DFT results

Task: estimate the HSE06 result for neutral hafnium on the titanium site (HfTi) (next to 4 C and 2 N) in HfTiCN (Pmm2) (32-atom supercell, referenced to the pure elements) (remark: doubtful: it includes the strain energy of another functional's geometry).
Answer: E_f -0.23 eV

Task: estimate the r²SCAN+SOC result for an Al2MoWN4(11-20) slab (P3m1) (6.0 Å slab).
Answer: VBM depth below vacuum 4.11 eV

Task: estimate the r²SCAN result for a neutral sulfur vacancy (VS) (next to 2 Mo and 1 Ti) in Mo3TiS6Se2 (Pmm2) (24-atom supercell, referenced to the pure elements) (remark: doubtful: it includes the strain energy of another functional's geometry).
Answer: E_f 2.26 eV

Task: estimate the HSE06 result for a Fe2Ge(101) slab (I4/mmm) (11.3 Å slab) (remark: doubtful: it includes the strain energy of another functional's geometry).
Answer: surface energy per unit area 1.30 J/m2

Q: What does PBEsol give for silicon on the gallium site (SiGa) (site 2 of 2) in Al2Ga3As5 (I-4m2) (sublattice concentration 1/9)?
A: The energy of substitution is 1.45 eV.

Task: estimate the PBEsol result for Co2La2Ge2N (C2/m) (remark: without LO-TO splitting).
Answer: highest-frequency Γ mode without LO–TO splitting 737 cm-1

Q: What does LDA give for a BeSrAsH(11-20) slab (P3m1) (4.0 Å slab)?
A: The VBM depth below vacuum is 4.35 eV.

Q: What does PBE0 give for lithium on the silicon site (LiSi) in alpha-quartz silica (16.7% Li-doped)?
A: The net magnetic moment of the simulation cell (spin only) is 3 μB and the largest local spin magnetic moment μ_spin is 0.599 μB.

Q: What does HSE12 give for Ni3La2Si2 (C2/m)?
A: The mean density of states in a window of roughly ±0.2 eV centred on EF is 0.475 states/eV per atom.

Q: What does r²SCAN-L give for a neutral platinum vacancy (VPt) in Al3CuNiPt (P3m1) (36-atom host supercell)?
A: The mean density of states in a window of roughly ±0.4 eV centred on EF is 0.271 states/eV per atom.

Task: estimate the Hartree-Fock result for K substituting for Rb in RbUO3 (Pm-3m) (1 in 8).
Answer: net magnetic moment of the simulation cell (spin only) 8 μB and largest local spin magnetic moment μ_spin 0.906 μB

Task: estimate the r²SCAN+SOC result for a neutral antimony vacancy (VSb) (5-fold site) in SnPd4Ba2Sb3 (P-4m2) (30-atom supercell, referenced to the pure elements) (remark: doubtful: it includes the strain energy of another functional's geometry).
Answer: E_f 2.18 eV

Q: What does LDA give for W2VSi6 (C222)?
A: The mean density of states in a window of roughly ±0.4 eV centred on EF is 0.279 states/eV per atom.

Q: What does HSE06 give for ZnCdMgS3 (Imm2)?
A: The calculated band gap is 3.15 eV.

Task: estimate the MACE-MPA-0+D3(BJ) (machine-learned potential) result for an Al2In3P5(100) slab (C2) (4.5 Å slab).
Answer: surface energy per unit area 1.14 J/m2

Q: What does HSE06 give for a scheelite-type gadolinium vanadate(001) slab (11.3 Å slab)?
A: The calculated band gap is 4.32 eV.

Task: estimate the HSE06+D3(BJ) result for a neutral S-on-Mo antisite (next to 5 S and 1 Se) in Mo5S6Se4 (Cm) (30-atom cell).
Answer: calculated maximum gap around the Fermi energy 0.635 eV and calculated E_gap (HOMO-LUMO) 0.635 eV

Task: estimate the optB88-vdW result for neutral molybdenum on the osmium site (MoOs) in AlOsMoLi (F-43m) (32-atom host supercell).
Answer: mean density of states in a window of roughly ±0.4 eV centred on EF 0.382 states/eV per atom

Task: estimate the PBEsol result for a ZnBeGe2As4(100) slab (I-42m) (11.1 Å slab).
Answer: work function Φ 4.53 eV

Task: estimate the HSE06 result for a (110) surface slab of AlNiPt2Co2 (~8 Å thick, outermost Al replaced by B).
Answer: net spin moment 0.91 μ_B/atom

Q: What does r²SCAN give for neutral zinc on the copper site (ZnCu) (5-fold site) in Zn7Cu4La3 (C2/m) (28-atom host supercell)?
A: The average nearest-neighbor outward relaxation at the defect site is 0.022 Å and the displacement d_max of the most displaced host atom is 0.053 Å.

Q: What does HSE06 give for Ag2Rh2Pt5 (Imm2)?
A: The mean density of states in a window of roughly ±0.4 eV centred on EF is 0.908 states/eV per atom and the mixing energy relative to Rh4Pt5 and Ag4Pt5 in the I4/mmm structure is 89.24 meV per atom.

Task: estimate the HSE06 result for vanadium on the molybdenum site in Al5Mo (P6_322) (sublattice concentration 1/6).
Answer: mean density of states in a window of roughly ±0.4 eV centred on EF 0.152 states/eV per atom

When MoKCs2F6 (Fm-3m) is measured, a = 9.21 Å (powder, X-ray diffraction).
Q: What does r²SCAN give for MoKCs2F6 (Fm-3m)?
A: The length of lattice vector a is 9.203 Å.